| Compound | Space group | Case | Functional | Remark | Result | measured |
|---|---|---|---|---|---|---|
| AuCu5Cl6 | P3m1 | - | SevenNet-0 (machine-learned potential) | without LO-TO splitting | maximum zone-center phonon frequency (no LO-TO splitting) 294 cm⁻¹ | - |
| NbSTe | No. 164 | - | WC | - | electronic density of states near the Fermi level (within about 0.2 eV) 0.595 states/eV per atom | - |
| Fe2PtPd | Pmm2 | no spin | r2SCAN | doubtful: it includes the strain energy of another functional's geometry | E − EFM (reference started ferromagnetic) 1417 meV per Fe atom | - |
| W2MoS4Se2 | P3m1 | +2% uniaxial strain along [0001] | GFN1-xTB (tight binding) | - | atomic volume 18.1 Å3/atom | - |
| CoLa2O6Ti | No. 123 | - | PBEsol | - | E_form -2.93 eV/atom | - |
| MnS | R-3m | - | LDA | - | elastic stiffness constant C33 149.2 GPa; elastic stiffness constant C44 56.46 GPa; Poisson's ratio νH in the Hill approximation 0.264; polycrystalline longitudinal sound velocity 5.901 km s⁻¹; S-wave velocity of the polycrystalline material 3.344 km s⁻¹; elastic-constant Debye temperature TD 445.5 K | MnS (Fm-3m): Debye temperature 299 K (diffraction, divalent-ion scattering factors, X-ray Debye-Waller factors) |
| Ni3PdSi4 | No. 6 | -0.5% [100] uniaxial strain | PBE | - | electronic density of states near the Fermi level (within about 0.2 eV) 0.312 states/eV per atom; total energy per atom referenced to zero strain 0.247 meV atom⁻¹; uniaxial tensile stress (negative in compression) -0.970 GPa | - |
| HfTiNi2Sn2 | Pmn21 | +4.5% biaxial strain in the (100) plane | PET-MAD-S 1.6 (machine-learned potential) | - | atomic volume 19.0 Å3/atom | - |
| Cd5STe4 | R3m | - | MACE-MPA-0 (machine-learned potential) | - | atomic volume 34.6 Å3/atom | - |
| Cr2CuS4 | No. 10 | - | PBE | - | atomic volume 16.6 Å3/atom | Cr2CuS4 (Fd-3m): volume 16.86 Å³/atom (diffraction) |
| B7InN8 | No. 35 | at 4 GPa | optB86b-vdW | doubtful | directional harmonic mean hole mass ⟨1/mh*⟩⁻¹ 0.714 mₑ | - |
| Gd6GeZn23 | No. 225 | - | PBE+U | - | E_form -0.33 eV/atom | - |
| Ag2InMg | No. 225 | -3% [111] uniaxial strain | PBE | - | uniaxial tensile stress (negative in compression) -4.336 GPa | - |
| GeO4Ti | No. 65 | - | PBEsol | - | longest O–neighbour distance in the first coordination sphere 1.987 Å | - |
| CaCu5-type Cu5La | No. 191 | - | CHGNet 0.3.0 (machine-learned potential) | - | atomic volume 15.8 Å3/atom | - |
| Ga2InO6Sc | No. 146 | - | PBE | without LO-TO splitting | maximum zone-center phonon frequency (no LO-TO splitting) 626 cm⁻¹ | - |